- CdHgSTe [P4/mmm]: PET-MAD-S 1.6 (machine-learned potential) mean atomic volume 25 Å3/atom
- Ga2AlPAs2 [P3m1, No. 156], under biaxial strain of +1.5% in the (11-20) plane: GGA-PBEsol mean atomic volume 22 Å3/atom
- Pt5CdAs [P4/mmm, No. 123]: GGA-PBE mean atomic volume 17 Å3/atom
- In2GaAl3P2N4 [P1, No. 1]: PET-OMat-S+D3(BJ) (machine-learned potential) mean atomic volume 15 Å3/atom
- TaCr2 [P63/mmc], at 20 GPa: GGA-PBEsol mean atomic volume 13 Å3/atom; vs measured: TaCr2 (P63/mmc) at ambient pressure: volume = 14.11 Å³/atom (diffraction)
- MgCdSSe [P3m1, No. 156], under biaxial strain of -1.6% in the (10-10) plane: r²SCAN mean atomic volume 25 Å3/atom
- CsRbH2 [P4/mmm, No. 123]: GGA-PBE mean atomic volume 26 Å3/atom
- Mo [Im-3m, No. 229]: GGA-PBEsol mean atomic volume 15 Å3/atom; vs measured: volume = 15.57 Å³/atom (diffraction)
- NaLiClI [P4/mmm, No. 123]: revPBE mean atomic volume 28 Å3/atom
- GeSi3O8 [C2/m]: PET-OMAD-S (machine-learned potential) mean atomic volume 8 Å3/atom
- Ba2HfZrO6 [P4/mmm, No. 123], -1.5% uniaxial strain parallel to [110]: SevenNet-0 (machine-learned potential) mean atomic volume 15 Å3/atom
- MgZnSe2 [P3m1, No. 156], +0.75% uniaxial strain parallel to [0001]: PBEsol+D3 mean atomic volume 24 Å3/atom
- MnCu7Sb4 [Amm2], +1% uniaxial strain along [001]: GGA-PBE mean atomic volume 17 Å3/atom
- wurtzite InAs [P63mc], -2% uniaxial strain along [1-100]: PET-OMAD-S (machine-learned potential) mean atomic volume 28 Å3/atom; vs measured: unstrained InAs (F-43m): volume = 27.79 Å³/atom (diffraction)
- NaFeAs [P4/nmm, No. 129], under biaxial strain of -1% in the (001) plane: GGA-PBE mean atomic volume 18 Å3/atom
- Ti2VCN2 [C2/m], -1% biaxial strain in the (100) plane: CHGNet 0.3.0 (machine-learned potential) mean atomic volume 9 Å3/atom
- Si5GeN8 [Pm, No. 6], under biaxial strain of +1.5% in the (001) plane: MACE-MPA-0 (machine-learned potential) mean atomic volume 11 Å3/atom
- Pb2FeBiO6 [Fm-3m, No. 225], P = 2.5 GPa: MACE-MPA-0 (machine-learned potential) (remark: not the ground state) mean atomic volume 14 Å3/atom
- ZrVN2 [P-6m2, No. 187]: GGA-PBEsol mean atomic volume 10 Å3/atom
- CuAsCl4 [C2/m]: r2SCAN+D3(BJ)-ATM mean atomic volume 23 Å3/atom
- CaF2 [P4/mmm]: GGA-PBEsol mean atomic volume 13 Å3/atom; vs measured: CaF2 (Fm-3m): volume = 13.58 Å³/atom (diffraction)
- Cd4As2Se [P-6m2, No. 187]: DFT-LDA mean atomic volume 28 Å3/atom
- stannite-type Cu2ZnSnSe4: PET-OMAD-S+D3(BJ) (machine-learned potential) mean atomic volume 22 Å3/atom; vs measured: volume = 22.93 Å³/atom (diffraction)
- Rb2WTlF6 [Fm-3m]: GGA-PBEsol mean atomic volume 20 Å3/atom
- InAlSb2 [F-43m, No. 216]: GGA-PBEsol mean atomic volume 32 Å3/atom
- NaCu2 [P6/mmm, No. 191]: GGA-PBE mean atomic volume 15 Å3/atom
- Zr3Si3N8 [R-3m, No. 166]: PET-MAD-S 1.6+D3(BJ) (machine-learned potential) mean atomic volume 11 Å3/atom
- Hf3Ge2SiN8 [Pm, No. 6]: AM05 mean atomic volume 14 Å3/atom
- CdSe [P3_221, No. 154]: PET-MAD-S 1.6 (machine-learned potential) mean atomic volume 26 Å3/atom; vs measured: CdSe (P63mc): volume = 28.05 Å³/atom (diffraction)
- PdPt2Co3O6 [C2/m, No. 12], under biaxial strain of -1.2% in the (001) plane: PET-OMat-S (machine-learned potential) mean atomic volume 10 Å3/atom
- SiSn [Pmma], -2.4% biaxial strain in the (001) plane: PET-MAD-S 1.6 (machine-learned potential) mean atomic volume 26 Å3/atom
- SrAuSi3 [I4mm]: r²SCAN mean atomic volume 19 Å3/atom